Simulation summary

When molybdenum dinitride in Fd$\bar{3}$m is calculated with r2SCAN+rVV10, the heat of formation is -0.1 eV per atom. We ran PBE0 on cubic yttrium oxyfluoride in F$\bar{4}$3m and found that its heat of formation is -4.0 eV per atom. In the lab, YOF (R-3m) shows a formation enthalpy of -1235 kJ/mol (powder, 298 K, oxide melt drop solution calorimetry). We ran DFT (r2SCAN) on La11Se8S8 in C2 and found that its heat of formation is -2.4 eV per atom. When Ga3AlN4 in Cm is calculated with DFT (r2SCAN), the heat of formation is -0.9 eV per atom. When rubidium titanium niobium oxide (Rb$_4$TiNb$_{18}$O$_{49}$) in Immm is calculated with DFT (r2SCAN), the heat of formation is -2.9 eV per atom. When Nb$_3$Bi$_2$BaCsO$_{12}$ in Cm is calculated with DFT (r2SCAN), the heat of formation is -2.5 eV per atom. We ran hybrid DFT (HSE06) on lanthanum thorium tungsten oxide (La$_3$ThW$_6$O$_{24}$) in P1 (NSP calculation) and found that its heat of formation is -2.7 eV per atom. We ran DFT (r2SCAN) on RuSi$_{14}$H$_{12}$ in P3 (NSP calculation) and found that its heat of formation is 0.1 eV per atom. We ran DFT (r2SCAN) on ilmenite sodium antimonate (NSP calculation) and found that its heat of formation is -1.8 eV per atom. When magnesium nickel tantalum oxide (Mg$_5$Ni$_3$Ta$_4$O$_{18}$) in P3 is calculated with r2SCAN+U, the heat of formation is -2.8 eV per atom. When Zn2In2O5 in R3m is calculated with hybrid DFT (HSE06), the heat of formation is -1.5 eV per atom. When Si4N5 in R-3 is calculated with DFT (r2SCAN), the heat of formation is -1.1 eV per atom. When Al$_3$Zn$_2$Sb$_3$Te$_2$ in C2 is calculated with r2SCAN+rVV10, the heat of formation is -0.3 eV per atom. When BaMgAl intermetallic in P4/nmm is calculated with DFT (r2SCAN), the heat of formation is -0.2 eV per atom. We ran DFT (r2SCAN) on Co$_6$GeB$_2$ in Immm and found that its heat of formation is -0.1 eV per atom. We ran DFT (r2SCAN) on rubidium tellurate in C2/m and found that its heat of formation is -1.5 eV per atom. We ran DFT (r2SCAN) on Na$_7$Li intermetallic in P4/nmm and found that its heat of formation is 0.0 eV per atom. We ran DFT (r2SCAN) on CsPd4Se2Cl4 in I-42m and found that its heat of formation is -0.8 eV per atom. When PdTlPb in Fmmm is calculated with DFT (r2SCAN), the heat of formation is -0.2 eV per atom. We ran DFT (r2SCAN) on In$_{16}$Ba$_{24}$P$_{31}$Cl in P1 and found that its heat of formation is -1.0 eV per atom. When Hf5Pt2Cu3In3Sn2 in R3m is calculated with r2SCAN+rVV10, the heat of formation is -0.6 eV per atom. When MoW$_7$Ca$_7$RaO$_{32}$ in C2 is calculated with r2SCANh, the heat of formation is -2.8 eV per atom. We ran r2SCAN+rVV10 on Dy$_2$NCl$_3$ in Pbcn and found that its heat of formation is -2.6 eV per atom. When lutetium pyrosilicate in P4$_1$2$_1$2 is calculated with hybrid DFT (HSE06), the heat of formation is -3.3 eV per atom.